Formula	Symmetry	Functional	Remark	Result	experiment
tetragonal ScIn(PO₄)₂	I4̄m2	HSE06 hybrid DFT	-	computed lowest direct bandgap 5.95 eV; computed band gap with SOC 5.95 eV	-
MgMnSi2O6	Pbca	HSE06 hybrid DFT	-	computed lowest direct bandgap 4.83 eV	-
orthorhombic PbB₅O₇F₃	Cmc2₁	HSE06 hybrid DFT	-	computed lowest direct bandgap 7.37 eV; computed band gap with SOC 6.21 eV; computed minimum vertical band gap in the presence of SOC 6.28 eV	-
tetragonal NaYCr₂O₈	I4̄m2	HSE06 hybrid DFT	-	computed lowest direct bandgap 3.51 eV; computed band gap with SOC 3.51 eV	-
monoclinic C₂H₁₁N₂O₄P	P2₁/c	HSE06 hybrid DFT	-	computed lowest direct bandgap 6.87 eV; computed band gap with SOC 6.84 eV	-
triclinic C₈H₂₀AgBiI₅N	P1̄	r2SCAN+rVV10	-	computed lowest direct bandgap 2.99 eV; computed band gap with SOC 2.00 eV	-
orthorhombic PdS₂	-	HSE06 hybrid DFT	-	computed lowest direct bandgap 1.73 eV; computed band gap with SOC 0.86 eV	band gap 0.7 eV
monoclinic Ba₃(UO₂)₂(As₂O₇)(AsO₄)₂	C2/c	r2SCAN meta-GGA	-	computed lowest direct bandgap 2.75 eV; computed band gap with SOC 2.47 eV	-
monoclinic TeAt₃	C2/m	HSE06 hybrid DFT	-	computed lowest direct bandgap 1.70 eV; computed band gap with SOC 1.07 eV; computed minimum vertical band gap in the presence of SOC 1.27 eV	-
monoclinic CsRb₂NpF₆	C2/m	r2SCAN meta-GGA	-	computed lowest direct bandgap 0.79 eV; computed band gap with SOC 0.47 eV	-
orthorhombic PrBS₃	Pna2₁	HSE06 hybrid DFT	4f levels left out	computed lowest direct bandgap 3.41 eV	-
Rb3LiTh2S6	C2/m	HSE06 hybrid DFT	-	computed lowest direct bandgap 3.82 eV; computed band gap with SOC 3.76 eV; computed minimum vertical band gap in the presence of SOC 3.78 eV	-